DFT results

According to DFT-PBEsol, Sc<sub>2</sub>HfPt<sub>3</sub> (space group #71) has an average DOS within approximately ±0.2 eV of the Fermi level of 0.523 states/eV per atom, a polycrystalline shear modulus in the Voigt-Reuss-Hill approximation of 50.00 GPa, a polycrystalline Young's modulus (Hill) of 135.4 GPa, a VRH Poisson's ratio of 0.354, a longitudinal sound speed in the polycrystalline material of 4.136 km s⁻¹ and a shear sound speed (polycrystalline) of 1.965 km s⁻¹.

According to DFT-r2SCAN, half-Heusler ErPtBi (-1% biaxial strain in the (001) plane) has a magnetization M of 0.97 Bohr magnetons per atom.

At the DFT (LDA) level, Ga<sub>2</sub>B<sub>2</sub>As<sub>3</sub>Sb (space group #160) shows a ΔE<sub>f</sub> of 0.05 eV per atom.

According to r2SCAN+D3(BJ), Sb<sub>4</sub>Se<sub>3</sub> (space group #166) (+2% uniaxial strain along [1-100], other dimensions held) has a lowest zone-centre optic mode frequency (negative when imaginary) of 20.42 cm⁻¹.

According to DFT-PBEsol, LiMgH<sub>3</sub> (space group #161) (+2.25% shear strain between [11-20] and [1-100]) has a lowest zone-centre optic mode frequency (negative when imaginary) of 198.8 cm⁻¹, a mean electronic dielectric constant ε<sub>∞</sub> of 4.185 and a long-wavelength refractive index n<sub>∞</sub> averaged over polarisation directions of 2.046.

According to PET-OMAD-S (machine-learned potential), ZrVCSi (space group P-3m1) has a polycrystalline shear modulus in the Voigt-Reuss-Hill approximation of 111.0 GPa, a polycrystalline Young's modulus (Hill) of 274.0 GPa, a C<sub>11</sub> of 287.7 GPa, a C<sub>12</sub> of 101.0 GPa, a C<sub>13</sub> of 119.1 GPa and a C<sub>33</sub> of 295.0 GPa.

According to PET-OMAD-S (machine-learned potential), Cu2TiP2 (space group P-3m1) has a C<sub>44</sub> of 53.45 GPa, a VRH Poisson's ratio of 0.320, a longitudinal sound speed in the polycrystalline material of 6.270 km s⁻¹, a shear sound speed (polycrystalline) of 3.226 km s⁻¹ and a Debye temperature (elastic) of 447.3 K.

At the DFT-PBEsol level, Na<sub>4</sub>OCl<sub>2</sub> (space group #139) shows an effective mass of electrons of 0.37 m_e.

According to DFT (LDA), Ge<sub>3</sub>InGaTe<sub>6</sub> (space group #160) has a volume of 26.7 Å³ per atom.

As measured, ScCuO2 (3-layer polytype, R-3m) has an optical gap of 3.88 eV (powder, UV-vis absorption spectra). At the LDA+U level, hexagonal delafossite ScCuO<sub>2</sub> shows a computed E<sub>g</sub>^dir of 2.724 eV.

At the DFT-PBEsol level, CaZrRhAl (space group #216) shows a VRH Poisson's ratio of 0.325, a longitudinal sound speed in the polycrystalline material of 5.279 km s⁻¹, a shear sound speed (polycrystalline) of 2.687 km s⁻¹ and a Debye temperature (elastic) of 343.1 K.

According to DFT-HSE06, Ag<sub>3</sub>P (space group #59) has a volume of 17.2 Å³ per atom.

According to rev-vdW-DF2, rock salt BaO (+2.4% uniaxial strain along [001]) has an elastic strain energy of 4.283 meV per atom and a uniaxial tensile stress (negative in compression) of 2.476 GPa.

At the MACE-MPA-0+D3(BJ) (machine-learned potential) level, Hf2SnS4Se2 (space group P-3m1) shows a volume of 23.2 Å³ per atom.

At the DFT-HSE06 level, Sc<sub>3</sub>Ru<sub>2</sub>Si (space group #123) (on the lattice of Sc3Ru2Ga) shows a computed VBM–CBM gap of 0.00 eV.

At the r2SCAN+D3(BJ) level, K2BaTa2O7 (space group I4/mmm) (remark: without LO-TO splitting) shows an ω<sub>max</sub>(Γ) of 824 cm⁻¹.

According to PET-OMat-S (machine-learned potential), Cu<sub>3</sub>Sc<sub>3</sub>SeS<sub>5</sub> (space group #157) (on the lattice of Cu3Al3SeS5) (remark: without LO-TO splitting) has an ω<sub>max</sub>(Γ) of 424 cm⁻¹.

At the DFT-HSE06 level, HfNbRuCu (space group #47) shows a computed VBM–CBM gap of 0.00 eV.

At the DFT-PBEsol level, BaPbTe<sub>2</sub> (space group #160) shows a Debye temperature (elastic) of 160.1 K.

Experiment gives unstrained SnCu (P63/mmc) a volume of 19.33 Å³/atom (diffraction). According to DFT-r2SCAN, NiAs-type SnCu (+1.2% biaxial strain in the (10-10) plane) has a volume of 18.8 Å³ per atom.

At the MACE-MPA-0 (machine-learned potential) level, Zr<sub>3</sub>AuZn<sub>2</sub> (space group #123) shows a ΔE<sub>f</sub> of -0.34 eV per atom.

When NaInS2 (R-3m) is measured, the volume is 20.76 Å³/atom (diffraction). According to LAK, NaInS<sub>2</sub> (space group #166) has a volume of 21.3 Å³ per atom.

At the DFT-r2SCAN level, BaCaZnBi<sub>2</sub> (space group #36) (+0.5% biaxial strain in the (001) plane) shows a maximum first-shell Ca–neighbour separation r<sub>max</sub> of 3.287 Å and a (001) out-of-plane strain of -0.317 %.

At the HISS level, V<sub>3</sub>Hg (space group #223) shows a computed VBM–CBM gap of 0.00 eV.

When SnS2 (P-3m1) is measured, the thermal conductivity is 3.45 W/(m K) (nanostructure, 16 nm, in the basal plane, 295 K, microfabricated thermoelectric measurement platform). According to r2SCAN+D3(BJ), 2H-SnS<sub>2</sub> (space group #164) (at 4.5 GPa) has a lowest zone-centre optic mode frequency (negative when imaginary) of 223.3 cm⁻¹, a Tr(κ<sub>L</sub>)/3 at 300 K of 14.00 W/m-K, a κ<sub>lat</sub> ⊥ c at 300 K of 18.12 W/m-K and a directionally averaged lattice thermal conductivity at 300 K without isotope scattering of 14.53 W/m-K.

According to DFT-r2SCAN, Ge<sub>3</sub>Si<sub>11</sub> (space group #160) has a volume of 20.6 Å³ per atom.

According to PET-MAD-S 1.6 (machine-learned potential), LuCu<sub>4</sub>In (space group #216) (+2.4% biaxial strain in the (001) plane) (remark: without LO-TO splitting) has an ω<sub>max</sub>(Γ) of 269 cm⁻¹.

At the DFT-PBEsol level, AgCu<sub>2</sub>Sn<sub>2</sub> (space group #187) (on the lattice of PdCu2Sn2) shows an average DOS within approximately ±0.2 eV of the Fermi level of 0.368 states/eV per atom, an intraband plasma frequency ω<sub>p</sub> (isotropic average) of 6.729 eV, a bare in-plane plasma frequency ω<sub>p</sub>,ab of 7.089 eV, an intraband plasma frequency ω<sub>p</sub> (E ∥ c) of 5.945 eV, a ρ<sub>0λ</sub> averaged over transport directions of 10.52 10⁻¹⁶ Ω m² and a (ρλ)_ab of 9.834 10⁻¹⁶ Ω m².

In the lab, MgZn2O3 (alloy, P63mc) shows a band gap of 3.99 eV (film, optical transmission). According to DD-RSH-CAM, MgZn<sub>2</sub>O<sub>3</sub> (space group #139) (at 4.5 GPa) has a computed E<sub>g</sub>^dir of 5.810 eV.

According to vdW-DF3-opt1, LiNbIrTl (space group F-43m) has a computed E<sub>g</sub>^dir of 1.016 eV.

According to DFT-PBEsol, Ir<sub>4</sub>Tl<sub>4</sub>AlB (space group #12) has an average DOS within approximately ±0.2 eV of the Fermi level of 0.369 states/eV per atom.

According to DFT (LDA), Hf<sub>2</sub>Mo (space group #164) (remark: doubtful: it includes the strain energy of another functional's geometry) has a ΔE<sub>f</sub> of 0.03 eV per atom.